1. UMoB4 in Cmmm: DFT (r2SCAN) bulk modulus K 231 GPa
2. Co3Al3Cr2O12 in R3: r2SCAN+U magnetization M 0.00 μB/atom
3. Cu2HfO4 in I4_1/a: DFT (r2SCAN) computed minimum vertical gap between the valence and conduction bands 1.18 eV
4. Ce2Be10C7 in I4/mmm: DFT (PBE) ρ 4.70 g/cm^3, formation energy with respect to competing phases 36 meV/atom, cohesive energy 5.52 eV/atom, DOS(EF) 0.21 per eV per atom
5. Cs4HfSe4 in P-43m, no spin: DFT (PBE) mean atomic volume 44.3 Å3/atom
6. MgZn2P2 in Ibca: DFT (r2SCAN) mean atomic volume 19.2 Å3/atom
7. Mg2CrH8 in I-42m: DFT (PBEsol) E_f -0.20 eV/atom
8. Tl2CrF6 in P-3m1: DFT (r2SCAN) mean atomic volume 15.7 Å3/atom
9. Ag2PbWO6 in R3: DFT (r2SCAN) ρ 8.34 g/cm^3, formation energy with respect to competing phases 107 meV/atom, cohesive energy 4.56 eV/atom
10. trirutile LiFe2F6 in P4_2/mnm: DFT (PBE) computed minimum vertical gap between the valence and conduction bands 0.29 eV
11. AgCd2InSe4 in I-42m: r2SCAN+rVV10 ρ 5.66 g/cm^3, formation energy with respect to competing phases 1 meV/atom, cohesive energy 3.02 eV/atom
12. GdPtSn in F-43m: DFT (r2SCAN) E_f -1.06 eV/atom
13. Mg2MnPBr3 in P3m1: DFT (r2SCAN) magnetization M 0.00 μB/atom
14. ZrSiS in P4/nmm: r2SCAN+rVV10 E_f -1.40 eV/atom
15. KAuTe2 in P2/c: HSEsol mean atomic volume 37.2 Å3/atom
16. EuO(OH) in P21/m: DFT (r2SCAN) magnetization M 1.50 μB/atom
17. GdFePO in P4/nmm: DFT (r2SCAN) mean atomic volume 15.5 Å3/atom
18. FeV2SbO8 in Immm: r2SCAN+U mean atomic volume 10.4 Å3/atom
19. RhMo(OH)6 in R3: r2SCAN+U+rVV10 magnetization M 0.00 μB/atom
20. YIr2B2 in Fddd, no spin: DFT (r2SCAN) E_f -0.84 eV/atom
21. Mg2MnO3 in Cmc2_1: r2SCAN+U ρ 3.40 g/cm^3, formation energy with respect to competing phases 82 meV/atom
22. LiHCO3 in Cc: hybrid DFT (HSE06) mean atomic volume 9.7 Å3/atom
23. Ni2CoSe3 in P6_3/mcm: DFT (r2SCAN) elastic shear modulus 33 GPa, modulus of elasticity 88 GPa
24. CsRb2Au(N3)2 in P4/nbm: hybrid DFT (HSE06) computed minimum vertical gap between the valence and conduction bands 3.22 eV
25. LiVF3 in Cmc21: hybrid DFT (HSE06) Heyd–Scuseria–Ernzerhof (HSE06) energy gap Eg 4.02 eV
26. johannsenite (CaMnSi2O6): DFT (PBE) mean atomic volume 11.9 Å3/atom [measured: volume 11.48 Å³/atom (diffraction)]
27. Mn3Co4Sn in Im-3m: DFT (PBE) magnetization M 1.63 μB/atom
28. RbK3Pt2C4 in P2_1/m: r2SCAN+rVV10 E_f -0.14 eV/atom
29. K4Ru2H7P4O18 in P2_1/c: r2SCAN+rVV10 (remark: the magnetic order is undecided) magnetization M 0.09 μB/atom
30. MnTeO4 in I41md: r2SCAN+U (remark: the magnetic order is undecided) largest atomic magnetic moment 3.86 μ_B, magnetization 0.76 T, absolute value of the spin polarization at EF 41 %, energy gain of the FM state over the most stable alternative spin configuration 4 meV per magnetic atom
31. PbLuAuSe3 in P-1: rev-vdW-DF2 ρ 8.76 g/cm^3
32. alpha-quartz-type BPO4: DFT (r2SCAN) E_f -2.45 eV/atom